Computed values

formula & symmetry & system & functional & remark & result & experimental value \\
\hline
MoWSeTe3 & P-6m2 & - & TASK & doubtful: the gap is so narrow that the bands may be inverted & hole effective mass (harmonic mean over directions) 0.664 m0 & - \\
KCsI2O6 & Pm & ε_biax = -0.75% in the (001) plane & vdW-DF-cx & - & hole effective mass (harmonic mean over directions) 0.903 m0 & - \\
GdCaPTe & R3m & - & HSE12 & - & hole effective mass (harmonic mean over directions) 0.255 m0; largest atomic spin magnetic moment 7.055 μ_B & - \\
rhombohedral lanthanum gallate & R-3c & - & LDA & doubtful & hole effective mass (harmonic mean over directions) 1.289 m0 & - \\
francium lithium mercury telluride (FrLiHgTe2) & I-4m2 & - & r2SCAN & - & hole effective mass (harmonic mean over directions) 0.371 m0; median energy of optical excitations 4.467 eV & - \\
AsSe2 & C2 & - & LDA & - & hole effective mass (harmonic mean over directions) 0.525 m0 & - \\
CaSbAsO6 & P-31m & constrained to the SrSbAsO6 lattice & AM05 & doubtful & hole effective mass (harmonic mean over directions) 6.663 m0 & - \\
Zn2SiO4-V & Imma & -3.6% biaxial strain in the (100) plane, other dimensions held & PBEsol & doubtful & hole effective mass (harmonic mean over directions) 1.157 m0 & - \\
NiSeO3 & Pnma & -3% biaxial strain in the (001) plane & HSE06 & not the ground state & hole effective mass (harmonic mean over directions) 2.578 m0; largest atomic spin magnetic moment 1.760 μ_B; E(ε) − E(0) 11.71 meV per atom; average in-plane stress (σxx + σyy)/2 (tensile > 0) -5.931 GPa & unstrained NiSeO3 (Pnma): ordered moment = 2.11 μB (for Ni, 2.3 K, neutron powder diffraction) \\
Cd2Pb3O8 & C2/m & on the lattice of Cd2Sn3O8 & PBEsol & doubtful & hole effective mass (harmonic mean over directions) 1.750 m0 & - \\
Na2CsAsSe4 & I-42m & - & PBEsol & - & hole effective mass (harmonic mean over directions) 1.551 m0; arithmetic mean of the Voigt and Reuss shear moduli 6.51 GPa; modulus of elasticity (Hill average) 17.55 GPa; elastic modulus C11 39.42 GPa; elastic modulus C12 18.56 GPa & - \\
indium gallium aluminum phosphide (InGa4Al2P7) & R3m & - & r2SCAN & - & hole effective mass (harmonic mean over directions) 0.370 m0 & - \\